Calculated properties

crystal; functional; calculated bandgap [eV]; measured
cubic antiperovskite Sr₃NSb; HSE03; 0.74; band gap 1.15 eV (powder, diffuse reflectance)